{"formula": "In₂SeS", "sg": "R3m, #160", "case": "two-dimensional crystal, layer number N = 1", "xc": "RPBE+D3", "calculated electronic band gap [eV]": 1.82}
{"formula": "CdI2-type nickel ditelluride", "case": "manganese replacing nickel (Mn_Ni), 1/9 substitution", "xc": "DFT (PBE)", "average DOS within approximately ±0.4 eV of the Fermi level [states/eV per atom]": 0.551, "DOS spin polarization near EF [%]": -5.97, "net μ_spin per cell [Bohr magnetons]": 2.853, "maximum atom-resolved spin moment [Bohr magnetons]": 2.764}
{"formula": "GaIn₂Te₃", "sg": "P3̄m1, #164", "case": "neutral hydrogen interstitial defect (Hᵢ), 24-atom simulation cell", "xc": "DFT (r2SCAN)", "average DOS within approximately ±0.4 eV of the Fermi level [states/eV per atom]": 0.375}
{"formula": "η-Hf₃N₂ (112̄0) surface", "sg": "R3̄m, #166", "case": "11.2 Å thick film", "xc": "rev-vdW-DF2", "calculated electronic band gap [eV]": 0.00}
{"formula": "body-centered cubic gold", "xc": "DFT (PBE)", "cell volume per atom [Å³/atom]": 18.0, "experiment": "Au (Fm-3m): volume 16.88 Å³/atom (293 K, diffraction)"}
{"formula": "yttrium oxychloride (101) surface", "sg": "P4/nmm, #129", "case": "6.6 Å thick film", "xc": "DFT-LDA", "calculated minimum vertical band gap [eV]": 4.298}
{"formula": "CdI2-type ferrous bromide", "sg": "P3̄m1, #164", "case": "two-dimensional crystal, 2 monolayers", "xc": "rev-vdW-DF2", "work function φ [eV]": 5.42}
{"formula": "NiPtFe₂ (010) surface", "sg": "C2/m, #12", "case": "4.0 Å thick film", "xc": "DFT (PBE)", "work function φ [eV]": 4.61}
{"formula": "SiSn (010) surface", "sg": "Cm, #8", "case": "6.3 Å layer with hydrogen surface passivation", "xc": "DFT (PBEsol)", "slab thickness between the outermost non-H nuclei [Å]": 4.344, "smallest separation between two non-hydrogen atoms [Å]": 2.341}
{"formula": "SnGe (101̄0) surface", "sg": "P6₃/mmc, #194", "case": "17.8 Å thick film", "xc": "DFT (PBE)", "remark": "doubtful", "average DOS within approximately ±0.2 eV of the Fermi level [states/eV per atom]": 0.448}
{"formula": "In₂ScY₃N₆", "sg": "Pmmm, #47", "case": "neutral interstitial nitrogen (Nᵢ), 24-atom simulation cell", "xc": "SCAN", "calculated widest DOS gap near the Fermi level EF [eV]": 0.553, "calculated highest occupied to lowest unoccupied eigenvalue gap [eV]": 0.000}
{"formula": "AlGa₄As₄Sb", "sg": "Cm, #8", "xc": "SevenNet-l3i5 (machine-learned potential)", "ΔEf [eV per atom]": -0.32}
{"formula": "Zr₄HfN₅", "sg": "I4/m, #87", "case": "neutral nitrogen monovacancy (V_N) (next to 1 Hf and 5 Zr), 30-atom simulation cell", "xc": "DFT (r2SCAN)", "average DOS within approximately ±0.4 eV of the Fermi level [states/eV per atom]": 0.333}
{"formula": "niobium dioxide", "sg": "P6₃/mmc, #194", "case": "two-dimensional crystal, layer number N = 1", "xc": "PBE+D3(BJ)", "energy of cleavage [J m-2]": 0.47}
{"formula": "NiClI", "sg": "R3m, #160", "case": "two-dimensional crystal, layer number N = 1", "xc": "MS2", "maximum atom-resolved spin moment [Bohr magnetons]": 1.523}
{"formula": "Al₂CuNi (110) surface", "sg": "P4/mmm, #123", "case": "6.2 Å thick film", "xc": "revPBE", "calculated electronic band gap [eV]": 0.00}
{"formula": "WSSe", "sg": "R3m, #160", "case": "two-dimensional crystal, 2 monolayers", "xc": "SCAN", "remark": "doubtful", "VBM depth below vacuum [eV]": 5.89}
{"formula": "Al₃In₃P₅As", "sg": "P3m1, #156", "case": "neutral aluminum monovacancy (V_Al) (site 2 of 3), 36-atom supercell, elemental reference states", "xc": "SevenNet-l3i5 (machine-learned potential)", "E_f [eV]": 3.97}
{"formula": "MoTiN₂", "sg": "P3̄m1, #164", "xc": "DFT (PBE)", "ΔEf [eV per atom]": -0.99}
{"formula": "WMoS4", "sg": "P-6m2", "case": "neutral Mo vacancy, under +3% of biaxial strain in the (0001) plane, 24-atom cell, from the pure elements", "xc": "PBE+D3(BJ)", "E_f [eV]": 6.77}
{"formula": "germanium (001) surface", "case": "4.3 Å layer with hydrogen surface passivation", "xc": "PET-OMAD-S (machine-learned potential)", "γ (relative to bulk and molecular H₂) [J m-2]": 0.528}
{"formula": "CsTaTe3", "sg": "P63/mmc", "case": "(10-10) surface, 20.7 Å film", "xc": "WC", "work function φ [eV]": 3.62}
{"formula": "Te₈Se (100) surface", "sg": "C2, #5", "case": "14.8 Å thick film", "xc": "DFT (PBE)", "remark": "doubtful: it includes the strain energy of another functional's geometry", "E_surf [J m-2]": 0.07}
{"formula": "C11b tungsten disilicide (110) surface", "case": "6.8 Å thick film", "xc": "optB88-vdW", "work function φ [eV]": 4.52, "experiment": "WSi2 (I4/mmm): work function 4.62 eV"}
{"formula": "HfZr3Se8", "sg": "P-3m1", "xc": "PET-OMat-S+D3(BJ) (machine-learned potential)", "C44 [GPa]": 18.85, "HfSe₂–ZrSe₂ mixing energy (P3̄m1 endmembers as reference) [meV atom⁻¹]": 0.433, "Poisson's ratio (Voigt–Reuss–Hill average)": 0.214}
{"formula": "arsenic(III) selenide", "sg": "P2₁/c, #14", "case": "two-dimensional crystal, layer number N = 1", "xc": "PBE+D3(BJ)", "mean NN distance [Å]": 2.418, "thickness d from the bottommost to the topmost atom [Å]": 2.962, "length of lattice vector a [Å]": 4.210, "b-axis lattice constant [Å]": 12.07}
{"formula": "NiBNBi", "sg": "P4/nmm, #129", "case": "two-dimensional crystal, layer number N = 1", "xc": "PBE+D3(BJ)", "work function φ [eV]": 3.41}
{"formula": "GaAlCdS₄", "sg": "C2, #5", "xc": "DFT (r2SCAN)", "CdGa₂S₄–CdAl₂S₄ mixing energy (I4̄ endmembers as reference) [meV atom⁻¹]": 0.996}
{"formula": "ZrSiC2", "sg": "P63mc", "case": "(10-10) surface, 5.9 Å film", "xc": "DFT (PBE)", "EA [eV]": 3.61}
{"formula": "Ir", "case": "(111) film, about 11 Å thick, with Rh for the outermost Ir", "xc": "RPBE", "average DOS within approximately ±0.2 eV of the Fermi level [states/eV per atom]": 1.358}
{"formula": "Hf2Pd", "case": "(100) film, about 8 Å thick, with Ag for the outermost Pd", "xc": "r2SCAN+D3(BJ)", "work function φ [eV]": 3.48}
{"formula": "CrTi₃N₄", "sg": "Pm3̄m, #221", "case": "tungsten replacing chromium (W_Cr), 1/4 substitution", "xc": "DFT (PBEsol)", "average DOS within approximately ±0.4 eV of the Fermi level [states/eV per atom]": 0.448, "DOS spin polarization near EF [%]": 10.71, "net μ_spin per cell [Bohr magnetons]": 7.185, "maximum atom-resolved spin moment [Bohr magnetons]": 2.234}